Relaxed structures from a DFT study of Nb on Ga's site in GaP (F-43m)

They can include metastable forms and reference structures, such as a clean host or a free molecule. Learned potentials proposed many of the starting structures, and made any amorphous part.

A periodic cell (Ga26NbP27, charge -2), relaxed in DD-RSH-CAM:
54
Lattice="-8.178 0 8.178 0 8.178 8.178 -8.178 8.178 0" pbc="T T T"
Ga -8.163 10.896 2.732
P -4.098 4.077 4.082
P -6.826 6.794 4.07
P -9.555 9.527 4.063
Ga -8.189 8.168 5.424
Ga -10.92 10.868 5.439
Ga -5.461 5.449 5.452
Ga -8.16 13.613 5.481
P -6.818 4.075 6.806
P -9.551 6.807 6.806
P -4.08 6.796 6.815
P -12.297 9.526 6.803
P -6.819 9.522 6.805
P -9.558 12.234 6.8
Ga -5.496 13.617 8.142
Nb -8.198 0.076 8.157
Ga -8.187 5.434 8.171
Ga -10.934 8.168 8.167
Ga -5.439 8.169 8.174
Ga -13.627 10.894 8.197
Ga -8.186 10.893 8.171
Ga -10.871 13.617 8.201
P -9.552 4.075 9.539
P -12.289 6.795 9.529
P -6.822 6.808 9.535
P -9.553 9.522 9.538
P -4.073 9.524 9.54
P -6.814 12.235 9.543
P -12.27 12.276 9.528
P -9.483 14.99 9.478
P -14.972 9.567 9.567
Ga -10.908 5.449 10.893
Ga -13.638 8.183 10.898
Ga -8.183 8.169 10.918
Ga -10.917 10.908 10.895
Ga -5.453 10.865 10.902
Ga -13.623 13.632 10.91
Ga -8.213 13.615 10.865
Ga -10.866 16.281 10.857
P -9.544 6.795 12.275
P -12.281 9.546 12.254
P -6.816 9.526 12.281
P -15.003 12.277 12.263
P -9.555 12.278 12.252
P -12.277 15.032 12.258
Ga -10.923 8.183 13.612
Ga -13.64 10.908 13.619
Ga -8.206 10.908 13.604
Ga -10.931 13.635 13.606
Ga -13.679 16.282 13.666
P -9.602 9.591 14.929
P -12.285 12.277 14.983
P -15.061 14.989 15.044
Ga -10.929 10.905 16.326

A periodic cell (Ga26NbP27, charge -4), relaxed in DD-RSH-CAM:
54
Lattice="-8.178 0 8.178 0 8.178 8.178 -8.178 8.178 0" pbc="T T T"
Ga -2.538 2.532 0.254
P -6.847 6.864 3.995
P -4.115 4.116 4.062
P -9.552 9.555 4.079
Ga -2.737 2.75 5.443
Ga -5.495 5.508 5.397
Ga -8.174 8.181 5.435
Ga -7.915 2.52 5.652
Ga -2.256 7.693 5.918
P -6.73 4.156 6.845
P -9.533 6.803 6.821
P -6.797 9.533 6.824
P -12.276 9.553 6.807
P -9.548 12.293 6.81
P -4.151 6.708 6.872
Ga -8.155 5.458 8.2
Ga -10.918 8.18 8.182
Ga -5.439 8.159 8.2
Ga -8.181 10.915 8.175
Ga -13.635 10.901 8.256
Ga -10.898 13.622 8.285
P -15.196 9.541 9.339
P -9.516 15.198 9.339
P -12.36 6.865 9.509
P -6.851 12.345 9.504
P -9.512 4.157 9.623
P -6.77 6.78 9.585
P -9.531 9.532 9.56
P -4.137 9.505 9.636
P -12.199 12.19 9.641
Ga -13.721 8.377 10.814
Ga -8.319 13.731 10.802
Ga -10.96 5.508 10.86
Ga -8.155 8.157 10.917
Ga -16.282 10.9 10.896
Ga -5.496 10.943 10.863
Ga -10.882 16.274 10.905
Ga -13.571 13.575 10.961
Ga -10.873 10.822 11.079
P -9.48 6.704 12.204
P -6.717 9.5 12.221
P -12.188 9.331 12.344
P -14.893 12.189 12.331
P -9.37 12.197 12.321
P -12.189 14.907 12.345
Ga -16.248 13.617 13.637
Ga -13.457 10.821 13.658
Ga -10.84 13.46 13.692
Ga -13.627 16.271 13.654
P -10.123 10.063 14.407
P -15.201 15.2 15.017
P -12.217 12.199 15.161
Nb -8.762 8.771 15.777
Ga -13.735 13.734 16.215

A periodic cell (Ga26NbP27, charge -3, net moment 1 μB), relaxed in DD-RSH-CAM with forces of up to 0.18 eV/Å left:
54
Lattice="-8.178 0 8.178 0 8.178 8.178 -8.178 8.178 0" pbc="T T T"
Ga -2.77 2.781 0.106
P -6.825 6.834 4.026
P -4.098 4.089 4.08
P -9.548 9.536 4.068
Ga -8.066 2.782 5.407
Ga -5.464 5.487 5.424
Ga -8.166 8.178 5.432
Ga -10.905 10.896 5.451
Ga -2.219 7.732 5.959
P -6.761 4.118 6.826
P -9.535 6.816 6.82
P -12.288 9.535 6.809
P -6.8 9.528 6.826
P -9.543 12.274 6.811
P -4.115 6.716 6.889
Ga -8.171 5.446 8.185
Ga -10.922 8.178 8.189
Ga -5.431 8.162 8.194
Ga -13.657 10.862 8.233
Ga -8.174 10.915 8.183
Ga -10.898 13.578 8.287
P -9.48 15.124 9.325
P -12.33 6.837 9.532
P -15.082 9.458 9.456
P -6.82 12.303 9.536
P -9.532 4.117 9.594
P -6.791 6.795 9.565
P -9.53 9.527 9.557
P -4.082 9.526 9.584
P -12.249 12.172 9.622
Ga -8.262 13.734 10.779
Ga -10.934 5.488 10.892
Ga -8.16 8.161 10.926
Ga -13.614 8.314 10.923
Ga -16.303 10.864 10.879
Ga -5.465 10.893 10.89
Ga -13.599 13.584 10.935
Ga -10.846 16.266 10.854
Ga -10.91 10.804 11.043
P -9.467 6.717 12.241
P -9.494 12.315 12.221
P -6.769 9.525 12.273
P -14.911 12.172 12.287
P -12.25 14.995 12.284
P -12.106 9.324 12.426
Ga -13.491 10.803 13.622
Ga -16.247 13.579 13.635
Ga -10.894 13.584 13.641
Ga -13.678 16.265 13.688
P -9.936 10.03 14.589
P -12.314 12.314 15.042
P -15.21 15.127 15.054
Nb -8.579 8.644 15.955
Ga -13.756 13.736 16.273

A periodic cell (Ga26NbP27, charge -2, net moment 2 μB), relaxed in DD-RSH-CAM:
54
Lattice="-8.178 0 8.178 0 8.178 8.178 -8.178 8.178 0" pbc="T T T"
Ga -5.444 8.179 2.736
Ga -8.155 10.903 2.749
P -4.086 4.082 4.092
P -6.817 6.801 4.078
P -9.546 9.527 4.07
Ga -8.175 8.177 5.438
Ga -2.738 8.155 5.438
Ga -10.909 10.87 5.448
Ga -5.454 5.452 5.461
Ga -8.145 13.633 5.497
P -6.809 4.074 6.817
P -9.539 6.815 6.816
P -4.074 6.795 6.83
P -12.288 9.527 6.81
P -6.807 9.536 6.817
P -9.548 12.248 6.806
Nb -8.231 0.215 8.124
Ga -8.178 5.438 8.178
Ga -10.919 8.177 8.18
Ga -5.433 8.175 8.183
Ga -13.61 10.9 8.205
Ga -8.173 10.911 8.183
Ga -2.763 10.918 8.173
Ga -10.854 13.633 8.214
Ga -5.496 13.637 8.153
P -9.435 15.008 9.449
P -9.54 4.074 9.547
P -12.281 6.803 9.537
P -6.812 6.81 9.544
P -9.54 9.536 9.547
P -12.258 12.282 9.546
P -4.062 9.521 9.557
P -14.927 9.575 9.615
P -6.797 12.249 9.56
Ga -10.899 5.453 10.899
Ga -8.174 8.175 10.921
Ga -10.907 10.908 10.919
Ga -5.439 10.864 10.916
Ga -13.613 13.635 10.92
Ga -8.2 13.638 10.864
Ga -10.839 16.262 10.854
P -9.528 6.794 12.278
P -12.263 9.533 12.27
P -6.799 9.521 12.292
P -14.985 12.283 12.277
P -9.543 12.296 12.256
P -12.265 15.033 12.269
Ga -13.614 10.908 13.626
Ga -8.18 10.922 13.589
Ga -10.916 13.635 13.619
Ga -13.683 16.262 13.692
P -9.678 9.662 14.847
P -12.276 12.294 14.993
P -15.089 15.007 15.095

A periodic cell (Ga26NbP27, charge -1, net moment 1 μB), relaxed in DD-RSH-CAM:
54
Lattice="-8.178 0 8.178 0 8.178 8.178 -8.178 8.178 0" pbc="T T T"
Ga -8.179 10.917 2.747
P -4.088 4.088 4.09
P -6.813 6.814 4.083
P -9.548 9.533 4.076
Ga -8.179 8.181 5.441
Ga -10.91 10.884 5.446
Ga -5.452 5.457 5.456
Ga -8.178 13.622 5.466
P -6.812 4.088 6.814
P -9.539 6.818 6.815
P -4.081 6.812 6.818
P -12.28 9.535 6.808
P -6.812 9.537 6.815
P -9.548 12.251 6.81
Nb -8.174 0.055 8.177
Ga -8.178 5.448 8.178
Ga -10.914 8.181 8.174
Ga -5.44 8.18 8.183
Ga -13.617 10.908 8.185
Ga -8.177 10.905 8.179
Ga -2.74 10.908 8.172
Ga -10.892 13.617 8.189
Ga -5.46 13.615 8.168
P -9.544 4.089 9.543
P -12.273 6.813 9.539
P -6.816 6.818 9.542
P -9.541 9.537 9.543
P -12.27 12.275 9.541
P -6.806 12.251 9.549
P -9.515 14.966 9.512
P -4.075 9.534 9.551
P -14.953 9.593 9.598
Ga -10.904 5.457 10.902
Ga -13.613 8.193 10.918
Ga -8.176 8.181 10.917
Ga -10.9 10.917 10.901
Ga -5.446 10.883 10.912
Ga -13.626 13.639 10.911
Ga -8.179 13.623 10.89
Ga -10.88 16.304 10.881
P -9.542 6.814 12.275
P -6.807 9.532 12.283
P -12.265 9.564 12.267
P -14.995 12.281 12.272
P -9.539 12.284 12.261
P -12.267 15.016 12.267
Ga -10.919 8.194 13.618
Ga -13.632 10.916 13.633
Ga -8.18 10.918 13.609
Ga -10.908 13.64 13.622
Ga -13.652 16.303 13.655
P -9.583 9.596 14.938
P -12.261 12.275 14.991
P -15.016 14.961 15.021

A periodic cell (Ga26NbP27, charge -1, net moment 3 μB), relaxed in DD-RSH-CAM:
54
Lattice="-8.178 0 8.178 0 8.178 8.178 -8.178 8.178 0" pbc="T T T"
Ga -8.186 5.459 2.726
Ga -5.438 8.176 2.742
P -4.089 4.088 4.09
P -6.81 6.812 4.089
P -9.545 9.539 4.085
Ga -8.174 8.18 5.446
Ga -2.739 8.168 5.436
Ga -5.46 5.448 5.462
Ga -10.9 10.904 5.456
P -6.816 4.072 6.821
P -9.542 6.818 6.816
P -4.086 6.808 6.816
P -12.272 9.54 6.81
P -6.813 9.545 6.814
P -9.541 12.279 6.816
Nb -8.202 0.089 8.156
Ga -8.178 5.447 8.178
Ga -10.913 8.18 8.182
Ga -5.444 8.18 8.174
Ga -13.625 10.899 8.201
Ga -8.177 10.915 8.179
Ga -10.896 13.64 8.197
P -9.535 4.071 9.54
P -12.267 6.811 9.547
P -6.813 6.817 9.541
P -9.542 9.544 9.542
P -4.082 9.537 9.547
P -12.266 12.268 9.539
P -6.812 12.277 9.543
P -14.924 9.556 9.613
P -9.533 14.973 9.551
Ga -10.894 5.447 10.896
Ga -8.181 8.18 10.909
Ga -16.334 10.9 10.913
Ga -10.91 10.906 10.917
Ga -5.455 10.9 10.9
Ga -13.629 13.626 10.905
Ga -10.892 16.331 10.895
P -9.539 6.809 12.269
P -12.262 9.534 12.271
P -6.808 9.536 12.271
P -14.991 12.267 12.268
P -9.538 12.271 12.268
P -12.265 15 12.269
Ga -13.616 10.905 13.625
Ga -8.189 10.909 13.614
Ga -16.338 13.638 13.635
Ga -10.903 13.622 13.63
Ga -13.64 16.332 13.641
P -9.638 9.599 14.891
P -12.266 12.273 14.999
P -14.987 14.974 14.997
Ga -10.917 10.908 16.342
Ga -13.633 13.639 16.347

A periodic cell (Ga26NbP27, charge -2, net moment 2 μB), relaxed in HSE06:
54
Lattice="-8.178 0 8.178 0 8.178 8.178 -8.178 8.178 0" pbc="T T T"
Ga -5.444 8.179 2.736
Ga -8.155 10.903 2.749
P -4.086 4.082 4.092
P -6.817 6.801 4.078
P -9.546 9.527 4.07
Ga -8.175 8.177 5.438
Ga -2.738 8.155 5.438
Ga -10.909 10.87 5.448
Ga -5.454 5.452 5.461
Ga -8.145 13.633 5.497
P -6.809 4.074 6.817
P -9.539 6.815 6.816
P -4.074 6.795 6.83
P -12.288 9.527 6.81
P -6.807 9.536 6.817
P -9.548 12.248 6.806
Nb -8.231 0.215 8.124
Ga -8.178 5.438 8.178
Ga -10.919 8.177 8.18
Ga -5.433 8.175 8.183
Ga -13.61 10.9 8.205
Ga -8.173 10.911 8.183
Ga -2.763 10.918 8.173
Ga -10.854 13.633 8.214
Ga -5.496 13.637 8.153
P -9.435 15.008 9.449
P -9.54 4.074 9.547
P -12.281 6.803 9.537
P -6.812 6.81 9.544
P -9.54 9.536 9.547
P -12.258 12.282 9.546
P -4.062 9.521 9.557
P -14.927 9.575 9.615
P -6.797 12.249 9.56
Ga -10.899 5.453 10.899
Ga -8.174 8.175 10.921
Ga -10.907 10.908 10.919
Ga -5.439 10.864 10.916
Ga -13.613 13.635 10.92
Ga -8.2 13.638 10.864
Ga -10.839 16.262 10.854
P -9.528 6.794 12.278
P -12.263 9.533 12.27
P -6.799 9.521 12.292
P -14.985 12.283 12.277
P -9.543 12.296 12.256
P -12.265 15.033 12.269
Ga -13.614 10.908 13.626
Ga -8.18 10.922 13.589
Ga -10.916 13.635 13.619
Ga -13.683 16.262 13.692
P -9.678 9.662 14.847
P -12.276 12.294 14.993
P -15.089 15.007 15.095
